Computed values

HSE06 gives the silver copper selenide AgCuSe [No. 67] a net magnetization of 0.00 Bohr magnetons per atom.
HSE06+D3 predicts that scheelite-type ReTlO4 has an average volume per atom of 19.1 Å^3/atom. Measurements on ReTlO4 (P21/c) find a volume of 18.22 Å³/atom (diffraction).
r2SCAN gives ZnCrO4 [Cmcm] a net magnetization of 0.00 Bohr magnetons per atom.
DD-RSH-CAM with spin-orbit coupling predicts that Th2AlSiN5 [No. 46] has a calculated smallest vertical gap relative to the band gap Eg, both from DD-RSH-CAM of 0.07 eV.
r²SCAN+rVV10 gives SrAgPb intermetallic [No. 194] a mass per unit volume of 7.98 g/cm^3, a formation energy with respect to competing phases of 58 meV atom⁻¹, a cohesive energy of 3.18 eV atom⁻¹ and a DOS at the Fermi level of 0.47 per eV per atom.
HSE06 gives the aluminum vanadium oxide AlVO4 [No. 63] a calculated bandgap of 4.75 eV.
r²SCAN+rVV10 gives PdSO3 [P21/m] a κ-weighted median phonon MFP (r2SCAN, BTE, 300 K) of 19.6 nm, an isotropic average of the lattice thermal conductivity tensor at 300 K without isotopic disorder (phonon Boltzmann equation, r2SCAN meta-GGA) of 5.61 W/m-K, a r2SCAN BTE 4ph share of heat-carrying phonon scattering at T = 300 K of 35 % and a highest directional κL at 300 K (r2SCAN+vdW) of 9.3 W/m-K.
HSE06 gives Rb4MgZnO4 [I222] an E_f of -1.45 eV atom⁻¹.
PBE with spin-orbit coupling gives CsAgBi3 intermetallic [No. 107] a PBE-calculated average band spin splitting at the Fermi energy of 242 meV.
r²SCAN+rVV10 gives the magnesium lead arsenide MgPb2As2 [No. 164] an E_f of -0.28 eV atom⁻¹.
r2SCAN predicts that YSeF [No. 194] has a mass per unit volume of 4.83 g/cm^3, a formation energy with respect to competing phases of 39 meV atom⁻¹ and a cohesive energy of 5.68 eV atom⁻¹.
r2SCAN gives CaMgMo2O8 [P-3m1] an average volume per atom of 14.9 Å^3/atom.
r2SCAN gives the thallium nickel sulfide TlNi2S3 [No. 166] an optical dielectric constant of 16.84.
HSE06 predicts that CuBS2 [I-42d] has a calculated min. direct gap of 2.74 eV. In experiments on it, the optical gap is 3.61 eV (at an unstated temperature, by diffuse reflectance, on a powder).
r²SCAN+rVV10 gives the lithium scandium sulfide LiScS2 [No. 166] a mass per unit volume of 2.72 g/cm^3, a formation energy with respect to competing phases of -90 meV atom⁻¹ and a cohesive energy of 5.04 eV atom⁻¹.
r²SCAN+rVV10 predicts that Al2YAsSe6 [No. 1] has an E_f of -1.04 eV atom⁻¹.